DFT results

Q: What does HSE06 give for Sc2AgAuSn2S8 in Imm2?
A: The calculated energy band gap is 0.85 eV.

Q: What does r²SCAN+D4 give for orthorhombic disilver sulfide (Ag2S) in P2_12_12_1, #19?
A: The calculated energy band gap is 0.00 eV.
In experiments on Ag2S (α), the band gap is 1.0 eV (approximate).

Q: What does r²SCAN+rVV10 give for the (010) surface plane of monoclinic ordered Hg0.5Zn0.5Se in Cm, #8 (10.3-Å-thick slab)?
A: The calculated energy band gap is 1.19 eV.

Task: estimate the HISS+SOC result for the (110) surface plane of tetragonal NbPdTiZn in P4mm, #99 (5.9-Å-thick slab).
Answer: calculated energy band gap 0.00 eV

Task: estimate the HSEsol result for a (001) surface slab of silver nickel oxide (AgNiO2) (~7 Å thick, indexed on the ordered crystal's axes, outermost Ag replaced by Cu).
Answer: calculated energy band gap 0.00 eV

Q: What does LDA give for orthorhombic caesium peroxide (CsO) in Cmce, #64?
A: The calculated energy band gap is 1.57 eV.

Task: estimate the HSE06 result for the (010) surface plane of monoclinic diindium trisulfide (In2S3) in P2_1/m, #11 (13.6-Å-thick slab).
Answer: calculated energy band gap 2.30 eV
In the lab, bulk In2S3 (beta, tetragonal, I41/amd) shows a band gap of 2.0 eV (single crystal, optical absorption).

Task: estimate the HSE06+D3(BJ) result for monoclinic Hf2Se10Sn3 in C2/m, #12.
Answer: calculated energy band gap 0.00 eV

Q: What does HSE06 give for the (11-20) surface plane of rhombohedral ordered In0.75Ga0.25Te in R-3m, #166 (4.3-Å-thick slab)?
A: The calculated energy band gap is 1.07 eV.

Task: estimate the HSE06 result for the (110) surface of CaBiO2I in Cmcm (10.5 Å film).
Answer: calculated energy band gap 4.07 eV

Task: estimate the HISS result for the (100) surface of LaRhAsF in P4/nmm (12.0 Å film).
Answer: calculated energy band gap 0.00 eV

Task: estimate the GW (G0W0 from HSE06) result for trigonal ordered Pt2AgSe1.5S1.5 in P3m1, #156.
Answer: calculated energy band gap 0.49 eV

Task: estimate the HSE06 result for Mg2HgZn2Te5 in Imm2.
Answer: calculated energy band gap 1.76 eV

Q: What does HSE06 give for the (100) surface of Ni2Ge3O8 in C2/m (9.4 Å film)?
A: The calculated energy band gap is 4.11 eV.

Task: estimate the HSE06 result for a (0001) film of CaAu3Zn3 (about 10 Å thick (on the ordered crystal's own axes), with Ba for the outermost Ca).
Answer: calculated energy band gap 0.00 eV

Q: What does HSE12 give for the (110) surface plane of tetragonal AlGa2Ni3 in P4/mmm, #123 (4.0-Å-thick slab)?
A: The calculated energy band gap is 0.00 eV.